Simulation summary

GeSi2N4 (space group Imma) (sheared by +3.38% between the [010] and [001] axes) was studied in GGA-PBEsol, where its lowest ω_opt(Γ) (< 0 if imaginary) equals 171.7 cm-1, its mean high-frequency relative permittivity equals 5.820 and its zero-frequency electronic refractive index (directional average) equals 2.413.

Within HSE06@PBE, PbAs2S4 (space group Pnma) (at a pressure of 1.5 GPa) is found to have a calculated bandgap of 1.25 eV.

PtFeNi6 (space group Fm-3m) (under biaxial strain of +1.5% in the (001) plane, other dimensions fixed) was studied in GGA-PBEsol (remark: doubtful), where its energy difference ΔE with respect to the unstrained lattice equals 7.424 meV atom⁻¹.

AlB7N8 (space group Pmm2) was studied in PBE+D3(BJ), where its CBM effective mass equals 0.64 mₑ.

rock-salt cesium fluoride (space group Fm-3m) (under biaxial strain of +3% in the (001) plane, other dimensions fixed) was studied in MACE-MPA-0 (machine-learned potential) (remark: without LO-TO splitting), where its maximum zone-center phonon frequency (no LO-TO splitting) equals 99 cm-1. As measured, CsF (Fm-3m) has a highest zone-centre phonon of 127 cm⁻¹ (film, far-infrared transmission).

magnesium orthosilicate (space group I4/mmm) was studied in HSE06@PBE, where its calculated Eg (direct) equals 5.975 eV. Measurements on Mg2SiO4 (forsterite, Pnma) find an optical gap of 7.5 eV (single crystal, onset of absorption, possibly excitonic, band gap may be higher, optical transmission).

beta-indium monoselenide (space group P63/mmc) was studied in r2SCAN+rVV10+SOC, where its B0 equals 28 GPa. Measurements on InSe (3-layer polytype, R3m) find a bulk modulus of 24 GPa (single crystal, single-crystal X-ray diffraction under pressure).

AlIn3As4 (space group P-43m) was studied in HSE06, where its calculated bandgap equals 1.10 eV.

Within GGA-PBE, ScCu3In2O6 (space group C2/m) (under uniaxial strain of -0.75% in the [100] direction) is found to have a first-shell Cu bond distance (max.) of 1.849 angstrom and a mean transverse strain ε_trans of 0.322 %.

TaTe2 (space group P63/mmc) was studied in LDA (remark: without LO-TO splitting), where its maximum zone-center phonon frequency (no LO-TO splitting) equals 220 cm-1.

Within rev-vdW-DF2, Ca2LaCP (space group P4mm) (under biaxial strain of +1.5% in the (001) plane, other dimensions fixed) is found to have an average DOS within approximately ±0.2 eV of the Fermi level of 0.088 states/eV per atom.

Within LDA, HZO (space group Cmmm) is found to have a calculated bandgap of 3.62 eV.

Within GGA-PBEsol, HfZrTiGeO8 (space group I-4) (under uniaxial strain of -0.75% in the [001] direction) is found to have a cell volume per atom of 10.4 A^3/atom.

Within GGA-PBEsol, Li2NbOsN6 (space group R-3) is found to have a formation energy per atom of 0.29 eV/atom.

Within SevenNet-0 (machine-learned potential), cubic potassium bismuthide is found to have a cell volume per atom of 41.8 A^3/atom. In the lab, K3Bi (P63/mmc) shows a volume of 45.17 Å³/atom (diffraction).

MoReSn2S8 (space group Pmm2) was studied in rev-vdW-DF2, where its average DOS within approximately ±0.4 eV of the Fermi level equals 0.337 states/eV per atom.

A sheet of Ga2TeSe was studied in GGA-PBEsol, where its calculated Eg (direct) equals 1.619 eV.

GeBi4Te7 (space group P-3m1) (+3% biaxial strain in the (0001) plane) was studied in HSE03 (remark: doubtful: the step to a band edge, which was taken from another method's bands, may not hold here), where its calculated bandgap equals 0.46 eV. Experiment gives unstrained GeBi4Te7 (P-3m1) a band gap of 0.21 eV (electrical resistivity).

Within MACE-MPA-0 (machine-learned potential), HgZn3S3Se (space group P3m1) is found to have a formation energy per atom of -0.60 eV/atom.

Pb3S2Se (space group P-3m1) was studied in PET-OMAD-S (machine-learned potential), where its cell volume per atom equals 26.6 A^3/atom.

Within r²SCAN, TiTa2NbCo8 (space group R3m) (remark: doubtful) is found to have a formation energy per atom of -0.13 eV/atom.

Within PET-OMat-S (machine-learned potential), Mg6N2PSb (space group P4/mmm) is found to have a stiffness matrix element C44 of 66.09 GPa.

Within SevenNet-0 (machine-learned potential), Ba4ScSbTa2O12 (space group P4/mmm) (under uniaxial strain of +2% in the [110] direction) is found to have an energy difference ΔE with respect to the unstrained lattice of 3.703 meV atom⁻¹ and a stress along the uniaxial loading direction (positive for tension) of 3.862 GPa.

Ge7Sn3 (space group Imm2) was studied in GGA-PBEsol, where its formation energy per atom equals 0.03 eV/atom.